DFT results

compound; symmetry; system; experiment; method; remark; result
monoclinic Sc₄H₁₁F; Cm; neutral O interstitial, 32-site supercell, all Δμ = 0 relative to the elemental phases; -; r2SCAN; -; formation energy -3.34 eV
monoclinic SnWMoS₆; Cm; -; -; PET-OMat-S (machine-learned potential); doubtful: it includes the strain energy of another functional's geometry; formation energy -0.45 eV/atom
tetragonal GaAl₂N₃ (100) surface; I-4m2; 9.4 Å thick film; GaAl2N3 (alloy, P63mc): band gap = 4.87 eV (film, optical transmittance and reflectance); LDA (VWN); -; computed smallest direct gap 2.479 eV
trigonal Ba₂Pt₃Zn₆; P31m; neutral Zn self-interstitial, 33-site supercell, all Δμ = 0 relative to the elemental phases; -; HSE06; doubtful: it includes the strain energy of another functional's geometry; formation energy 0.05 eV
monoclinic AuAlSe₂; C2/m; -; -; HSE06; -; "shear modulus (Hill average) 23.84 GPa; Young's modulus (Hill average) 64.03 GPa; Poisson's ratio (Hill average) 0.343; longitudinal speed of sound in a polycrystal 3.802 km/s; transverse speed of sound in a polycrystal 1.859 km/s; elastic Debye temperature 218.7 K"
rhombohedral WCo₄NiSi₉; R3m; neutral Si vacancy (site 5 of 9), 45-atom supercell; -; r2SCAN; doubtful: the result may have an error that comes from the set-up or the analysis; mean outward shift of the defect site's first shell of neighbours -0.023 Å
monoclinic Sc₂Cu₂Si₃; P2₁/m; neutral Si vacancy (6-fold site), 28-atom supercell; -; PBEsol; -; density of states within about 0.4 eV of the Fermi level 0.348 states/eV per atom
cristobalite-type germanium(IV) oxide; P4₁2₁2; Be atom occupying a Ge lattice site, 1 out of 8; undoped GeO2 (rutile, P42/mnm): band gap = 4.68 eV (10 K, optical absorption); PBEsol; -; "computed widest gap near the Fermi level 2.631 eV; computed gap between filled and empty levels 0.305 eV"
OsCl4; Cmmm; neutral Cl vacancy (2-fold site), 30-atom cell, Os-rich; -; HSE06+D3(BJ); doubtful: it includes the strain energy of another functional's geometry; formation energy 2.35 eV
orthorhombic Ti₅TaRu₆; Immm; neutral Ru-on-Ti antisite defect (site 1 of 3), 24-site supercell, all Δμ = 0 relative to the elemental phases; -; PET-OMAD-S (machine-learned potential); -; formation energy 2.30 eV
Sr2CoNbO6; Fm-3m; La substituting for Sr, 1 in 8; -; mTASK; -; largest spin moment on one atom 3.072 μB
monoclinic ordered Hf₀.₅Zr₁.₂₅Ti₀.₂₅CN; C2/m; -; -; PBEsol; -; formation energy -1.44 eV/atom
rhombohedral NiIn₂SnO₆; R3; -; -; r2SCAN; -; largest spin moment on one atom 1.677 μB
tetragonal ordered Y₄Ge₂.₅Sn₀.₅; I-4; neutral Ge vacancy (site 1 of 2), 28-site supercell, all Δμ = 0 relative to the elemental phases; -; HSE06; doubtful: it includes the strain energy of another functional's geometry; formation energy 3.42 eV
Ti5CrRh4; P4/mmm; (110) surface, 8.4 Å film; -; r2SCAN; doubtful; surface energy 1.95 J/m2
monoclinic Ta₂Mo₂SSe₆I; Pm; close dopant pair; -; r²SCAN+D3(BJ); doubtful: the average over energy may be far from the value at the Fermi level itself, and can even change the other way; density of states within about 0.4 eV of the Fermi level 0.350 states/eV per atom
Zr2Ta4C5Si; Pm; neutral Ta vacancy (6-fold site), 24-atom cell, from the pure elements; -; HSE06; doubtful: it includes the strain energy of another functional's geometry; formation energy 5.41 eV
orthorhombic Sc₃HfZr₂Ir₆; Cmmm; -; -; PET-OMat-S (machine-learned potential); -; bulk modulus 167 GPa
trigonal Zr₆ON; P312; -; -; PBEsol; -; "density of states within about 0.4 eV of the Fermi level 0.730 states/eV per atom; energy of mixing from Zr3O and Zr3N in the P-31c structure -0.952 meV/atom"
monoclinic WSnS₂Se₂; Cm; -; -; HSE06; doubtful: it includes the strain energy of another functional's geometry; formation energy -0.22 eV/atom
rhombohedral TaVMoC₂ (11-20) surface; R3m; 4.5 Å thick film; -; HSE06; -; computed band gap 0.00 eV
rock-salt titanium(III) nitride; -; -; -; r2SCAN; -; density of states within about 0.4 eV of the Fermi level 0.411 states/eV per atom
tetragonal ScFe₂Pt₉; P4/mmm; -; -; HSE06; not the ground state; bulk modulus 238 GPa
monoclinic Pb₇S₅SeTe; Cm; neutral S vacancy (site 3 of 5), 42-site supercell, all Δμ = 0 relative to the elemental phases; -; r²SCAN+rVV10; -; formation energy 2.63 eV
triclinic W₂TiMoTe₈; P1; neutral Te vacancy (site 3 of 4), 24-atom supercell; -; HSE06; -; density of states within about 0.4 eV of the Fermi level 0.303 states/eV per atom
tetragonal NiCuZnAl; P4mm; Pb atom occupying an Al lattice site, 1 out of 8; -; LDA; doubtful: it includes the strain energy of another functional's geometry; substitution energy 2.70 eV
trigonal IrCo (10-11) surface; P-3m1; 4.4 Å thick film; -; HISS; -; net magnetic moment 1.55 μB/atom
orthorhombic AgSn₂Bi (001) surface; Cmcm; 8.5 Å thick film; -; HSE06; doubtful: it includes the strain energy of another functional's geometry; surface energy 0.47 J/m2
orthorhombic FePt₃Ni₄; Immm; -; -; HSE06; -; "density of states within about 0.2 eV of the Fermi level 0.286 states/eV per atom; spin polarisation near the Fermi level -35.44 %; largest spin moment on one atom 3.651 μB"
monoclinic HfSnSe₂Te₂ (100) surface; C2/m; 6.2 Å thick film; -; MACE-MPA-0 (machine-learned potential); -; surface energy 0.02 J/m2
Co5Pd; P-3m1; Pt substituting for Pd, 12.5% Pt; -; r2SCAN; -; "density of states within about 0.4 eV of the Fermi level 0.815 states/eV per atom; spin polarisation near the Fermi level -67.40 %; net spin moment of the cell 73.62 μB; largest spin moment on one atom 1.974 μB"
Bi2SbGaTe6; Pm; sheet, 2 layers; -; r²SCAN+rVV10+SOC; doubtful; electron affinity 4.95 eV